We ran r2SCAN meta-GGA on sodium indate (I$\bar{4}$2d) and found that its electron effective mass is 0.33 m_0.
We ran r2SCAN+rVV10 on C22Cl14 (C2/m) and found that its ΔE$_f$ is 0.02 eV per atom.
We ran PET-OMat-S (machine-learned potential) on Ge13C (I-4m2) and found that its ΔE$_f$ is 0.19 eV per atom.
When TaCoSe$_5$ (Cmcm) is calculated with r2SCAN+rVV10, the theoretical density is 7.235 g/cc, the average nearest-neighbor distance is 2.419 Å, the length of lattice vector a is 3.385 Å, the lattice parameter b is 12.30 Å, the unit-cell parameter c is 14.00 Å and the d$_{avg}$ (Se site to first-shell neighbours) is 2.416 Å.
We ran HSE06+D3(BJ) on C6H14N2Te10 (P-1) (-0.8% uniaxial strain along [100]) and found that its calculated lowest direct bandgap is 1.532 eV.
When Sc$_4$ZrNi$_5$ (P4/mmm) is calculated with SG4, the DOS within ~0.2 eV of E$_F$ is 0.812 states/eV per atom.
We ran HSE12s on KCr2F7 (Cmmm) (on the lattice of KTi2F7) and found that its maximum local spin moment is 2.584 μB.
When BaSr$_4$Y$_4$ (I4/mmm) is calculated with SevenNet-l3i5 (machine-learned potential), the elastic tensor component C$_{44}$ is 10.69 GPa, the VRH Poisson's ratio is 0.362, the polycrystalline longitudinal sound velocity is 2.800 km s⁻¹, the shear sound speed (polycrystalline) is 1.301 km s⁻¹ and the θ$_D$ from elastic constants is 125.0 K.
When Ta2IrGe2 (P4/mbm) is calculated with MS0 (remark: doubtful: it includes the strain energy of another functional's geometry), the ΔE$_f$ is -0.23 eV per atom.
When α-TiAu (biaxial ε$_∥$ = +3%, (110) plane) is calculated with DFT (PBEsol), the DOS within ~0.2 eV of E$_F$ is 0.538 states/eV per atom, the average Fermi velocity is 4.005 10⁵ m/s, the E(ε) − E(0) is 26.32 meV/atom and the avg. in-plane stress (+ = tension) is 8.129 GPa.
When Ba3SrNb2O9 (P-3m1) is calculated with DFT (PBEsol), the average volume per atom is 15.5 Å3/atom. In experiments on Ba3SrNb2O9 (P63/mmc), the volume is 16.33 Å³/atom (diffraction).
When Mo$_4$GaC$_2$P (P$\bar{6}$m2) is calculated with SCAN+rVV10, the average volume per atom is 12.9 Å3/atom.
When MgCd$_5$Te$_6$ (P3m1) is calculated with HSE06 hybrid DFT (remark: doubtful: it includes the strain energy of another functional's geometry), the ΔE$_f$ is -0.66 eV per atom.
We ran DFT (PBEsol) on LiFeSn$_2$O$_6$ (R3) (magnetic configuration: parallel) and found that its length of lattice vector a is 5.227 Å, its unit-cell parameter c is 14.06 Å, its theoretical density is 5.932 g/cc and its average nearest-neighbor distance is 1.980 Å.
We ran OFR2 on Ba$_2$IrO$_4$ (I4/mmm) (biaxial ε$_∥$ = +0.8%, (100) plane) and found that its DOS within ~0.2 eV of E$_F$ is 0.541 states/eV per atom.
We ran DFT (PBEsol) on Rh2Zn3Pt3 (C222) and found that its θ$_D$ from elastic constants is 287.4 K.